Formula & Symmetry & System & Method & Remark & Result & measured \\
\hline
cobalt ruthenium nickel silicide CoRuNi$_3$Si$_{10}$ & Imm2, no. 44 & - & GFN1-xTB (tight binding) & - & atomic volume 14.8 Å³ per atom & - \\
WMoS3Se & P3m1 & Cl substituting for S (site 2 of 3), 8.33% Cl & PBE+D3(BJ) & - & cell parameter a 3.177 Å; unit cell dimension c 12.29 Å; avg. dopant–NN distance (3 neighbors) 2.522 Å; relative change in volume per atom -0.105 % & - \\
(001) δ′-Ti$_2$N surface & - & 8.9 Å thick film & PBE & - & work function Φ 3.56 eV & - \\
NaCr2S4 & P2/m & (110) surface, 14.9 Å film & PBE & - & magnetic moment per atom 0.71 μB/atom & - \\
(100) In$_3$PAs$_2$ surface & I$\bar{4}$m2, no. 119 & 8.5 Å thick film & HSE06 & - & ionisation energy 5.38 eV & - \\
zirconium titanium silicide ZrTiSi$_2$ & P2$_1$/m, no. 11 & (010) facet, 3.7 Å thick film & PBE & - & mean distance to the closest neighbouring atom 2.538 Å; slab thickness between the outermost nuclei 2.107 Å; min. internuclear distance 2.398 Å & - \\
lutetium tantalum oxide LuTaO$_4$ & Pc, no. 7 & (010) facet, 5.0 Å thick film & HSE06 & - & ionisation energy 8.55 eV & - \\
(010) BiSbSeTe$_2$ surface & Cm, no. 8 & 8.5 Å thick film & PBE & - & electron affinity χ 4.29 eV & - \\
Li2NbBiO6 & R-3 & W substituting for Nb, 1 in 4 & PBEsol & - & cell parameter a 5.211 Å; unit cell dimension c 14.42 Å; avg. dopant–NN distance (6 neighbors) 1.926 Å; relative change in volume per atom 0.759 % & - \\
Fe2Co2PtNi & Amm2 & (010) surface, 3.6 Å film & PBEsol & - & mean distance to the closest neighbouring atom 2.411 Å; slab thickness between the outermost nuclei 2.280 Å; min. internuclear distance 2.378 Å & - \\
indium lead telluride InPbTe$_2$ & P4/mmm, no. 123 & (110) facet, 12.6 Å thick film & LDA & doubtful & near-Fermi-level density of states (DOS, window half-width ≈ 0.2 eV) 0.350 states/eV per atom & - \\
sodium lithium bismuth sulfide Na$_2$LiBi$_3$S$_6$ & C2/m, no. 12 & - & PBE & doubtful & hole effective mass (harmonic mean over directions) 0.872 m₀ & - \\
LuInScAlO$_6$ & R3, no. 146 & - & SCAN & - & calculated energy gap 4.15 eV & - \\
scandium indium aluminum nitride ScIn$_2$Al$_3$N$_6$ & P31m, no. 157 & neutral indium vacancy (VIn), simulation box of 36 atoms & PBEsol & - & mean outward relaxation of the nearest neighbours around the defect 0.022 Å; greatest distance moved by any host atom 0.195 Å & - \\
titanium tantalum niobium carbide TiTaNbC$_3$ & Imm2, no. 44 & neutral carbon vacancy (VC) (site 2 of 3), pure-element reservoirs, 30-atom supercell & PET-OMAD-S (machine-learned potential) & - & defect formation energy 0.61 eV & - \\
fluorite-type NiSi$_2$ & - & neutral silicon-on-nickel antisite (SiNi), Si-rich environment, 24 atoms per supercell & PBEsol & - & defect formation energy 1.65 eV & - \\
magnesium cadmium iodide MgCd$_3$I$_8$ & - & atomically thin sheet & PBE & doubtful: the cell and its end members may not have kept one structure & enthalpy of mixing from the two-dimensional end members CdI$_2$ and MgI$_2$ of the same structure type 2.326 meV atom⁻¹ & - \\
(111) beta-PbF$_2$ surface & - & 13.6 Å thick film & PBE & doubtful: it includes the strain energy of another functional's geometry & surface formation energy 0.17 J/m^2 & - \\
SnGeS4 & I41/a & sheet, 2 layers & r2SCAN+D3(BJ) & - & mean distance to the closest neighbouring atom 2.260 Å; thickness d from the bottommost to the topmost atom 8.486 Å; mean spacing of neighbouring layers 5.564 Å & - \\
Ge$_4$SeS$_3$ & - & atomically thin sheet & PET-OMAD-S (machine-learned potential) & - & enthalpy of mixing from the two-dimensional end members GeSe and GeS of the same structure type 5.218 meV atom⁻¹ & - \\
monoclinic AlGa4InN6 & Cm, No. 8 & - & GFN1-xTB (tight binding) & - & atomic volume 13.5 Å³ per atom & - \\
gallium aluminum arsenide Ga$_2$AlAs$_3$ & Imm2, no. 44 & substitutional silicon impurity at the arsenic site (SiAs) (next to 2 Al and 2 Ga), 6.67% Si-doped & PBE & - & cell parameter a 4.067 Å; b lattice parameter 12.20 Å; unit cell dimension c 5.765 Å; avg. dopant–NN distance (4 neighbors) 2.433 Å; relative change in volume per atom -0.066 % & - \\
(10$\bar{1}$0) Hf$_3$As$_2$S$_3$ surface & P$\bar{6}$2m, no. 189 & 6.2 Å thick film & PBE & - & electron affinity χ 3.55 eV & - \\
stishovite (SiO$_2$) & P4$_2$/mnm, no. 136 & (110) facet, 15.0 Å thick film & HSE06 & - & calculated energy gap 5.56 eV & bulk SiO2 (P42/mnm): optical gap 8.75 eV (single crystal, 290 K, optical absorption threshold) \\
iron selenide FeSe & - & (10$\bar{1}$0) slab, ~10 Å thick, outermost Se replaced by Te & PBE & - & work function Φ 4.55 eV & - \\
SnGeO4 & P21/c & (010) surface, 9.3 Å film & SCAN & doubtful: it includes the strain energy of another functional's geometry & surface formation energy 1.36 J/m^2 & - \\
Fe$_2$Ni$_3$Al$_5$ intermetallic & C2/m, no. 12 & (010) facet, 5.9 Å thick film & PBEsol & doubtful & work function Φ 4.86 eV & - \\
zirconium molybdenum carbide Zr$_4$MoC$_5$ & R$\bar{3}$m, no. 166 & substitutional selenium impurity at the carbon site (SeC) (site 3 of 3), 20% Se-doped & PBE & - & near-Fermi-level density of states (DOS, window half-width ≈ 0.4 eV) 0.459 states/eV per atom & - \\
lanthanum yttrium oxide La$_3$YO$_6$ & P3m1, no. 156 & substitutional fluorine impurity at the oxygen site (FO) (site 2 of 6), 16.7% F-doped & PBE & - & calculated widest band gap in the vicinity of the Fermi level 3.025 eV; calculated ε(lowest unoccupied) − ε(highest occupied) 0.000 eV & - \\
cesium potassium chloride Cs$_3$K$_2$Cl$_5$ & P4/mmm, no. 123 & (110) facet, 5.7 Å thick film & BLYP & - & ionisation energy 4.97 eV & - \\
hafnium titanium oxide HfTiO$_4$ & I4$_1$/amd, no. 141 & - & PBE & - & D$_{calc}$ 6.517 g/cm3; mean distance to the closest neighbouring atom 1.860 Å; unit cell dimension c 6.405 Å; mean Hf–neighbor distance (8 nearest neighbors) 2.240 Å & HfTiO4 (Pbcn): density 7.21 g/cm³ \\
In$_3$NPAs & P3m1, no. 156 & - & LDA & - & near-Fermi-level density of states (DOS, window half-width ≈ 0.4 eV) 0.109 states/eV per atom & - \\